Calculated properties

When NbPt3 (No. 139) is calculated with r²SCAN+SOC, the electronic DOS in a window of about ±0.4 eV centered on the Fermi energy is 0.522 states/eV per atom.
We ran GAM on Nb2AlGa (No. 13) (2 + 2 superlattice) and found that its electronic DOS in a window of about ±0.4 eV centered on the Fermi energy is 0.366 states/eV per atom.
When IrPtSi2 (No. 26) (1 + 1 superlattice) is calculated with vdW-DF-cx (remark: doubtful: it includes the strain energy of another functional's geometry), the E_form is -0.74 eV/atom.
We ran HSE06 on FeCoSi (No. 62) (remark: doubtful: it relaxed to a cell whose proportions differ from the given one's by over 8%) and found that its E_form is -0.24 eV/atom.
When FePtAuCu (No. 119) is calculated with MS1, the net magnetic moment μ is 0.94 Bohr magnetons per atom.
When Hf6PtPd (Pm-3) is calculated with LDA, the electronic DOS in a window of about ±0.4 eV centered on the Fermi energy is 1.075 states/eV per atom.
In the lab, Pt3Sn (Pm-3m) shows a volume of 16.00 Å³/atom (diffraction). We ran PET-OMat-S (machine-learned potential) on L12 Pt3Sn and found that its average volume per atom is 16.7 Å³ per atom.
When SbAs5 (No. 8) is calculated with PBEsol, the computed E_gap is 0.00 eV.
We ran HSE12 on Co3Pt (No. 123) and found that its net magnetic moment μ is 1.66 Bohr magnetons per atom.
When RuWO4 (Cmmm) (1 + 1 superlattice) is calculated with PBEsol, the compression modulus is 281 GPa.
When Y2PdAl (No. 38) is calculated with HSE06, the electronic DOS in a window of about ±0.4 eV centered on the Fermi energy is 0.694 states/eV per atom.
We ran TASK on a two-dimensional crystal of PbAt2 (two layers, parallel, At over Pb) and found that its conduction band minimum below the vacuum level is 2.95 eV.
We ran r2SCAN on Mg2Pt2AlGa (No. 187) (1 + 1 superlattice) and found that its E_form is -0.80 eV/atom.
We ran PET-OMat-S (machine-learned potential) on LaZr2Pd2 (I4/mmm) and found that its E_form is -0.48 eV/atom.
In experiments on CuAl2 (CuAl2 type, I4/mcm), the band gap is 0 eV (a metal, no gap). When fluorite-type copper dialuminide is calculated with HSE06, the computed E_gap is 0.00 eV.
We ran PBEsol on Na2SrSeS (No. 156) (3 + 3 superlattice) and found that its m_e* is 0.24 m_e.